According to PET-OMAD-S (machine-learned potential), ZrO2 [Pca21] (+1% biaxial strain in the (001) plane, other dimensions held) (remark: without LO-TO splitting) has a highest phonon wavenumber at q = 0 (without LO–TO splitting) of 688 cm^-1. In experiments on unstrained ZrO2 (monoclinic, P21/c), the highest zone-centre phonon is 753 cm⁻¹ (powder, Raman spectroscopy). According to MACE-MPA-0 (machine-learned potential), disilicon dinitride oxide [Cmc2$_{1}$] ((001) biaxial strain, ε = +2%) has an average volume per atom of 13 Å^3/atom. Measurements on unstrained Si2N2O (Cmc21) find a volume of 11.76 Å³/atom (diffraction). According to revTPSS, tungsten molybdenum nitride (W$_{3}$Mo$_{5}$N$_{8}$) [P3m1] has a theoretical bandgap energy of 0.0 eV. At the PBE level, PtSr$_{2}$SO$_{6}$ [I4/m] shows a compression modulus of 126 GPa. According to PBEsol, tin tungsten oxide (Sn$_{2}$WO$_{5}$) [C2/m] has an average volume per atom of 16 Å^3/atom. At the PBEsol level, 2H-silicon carbide [P6$_{3}$mc] ((0001) biaxial strain, ε = -1%) shows an average volume per atom of 10 Å^3/atom. Experiment gives unstrained SiC (P63mc) a volume of 10.34 Å³/atom (diffraction). According to r²SCAN, lead cadmium tin telluride (Pb$_{2}$CdSn$_{2}$Te$_{5}$) [P4mm] has a heat of formation of -0.2 eV/atom. According to PBEsol, a sheet of Al5Ga3Te4Se4 (-0.8% biaxial strain in its plane) (remark: doubtful) has an IP of 5.0 eV.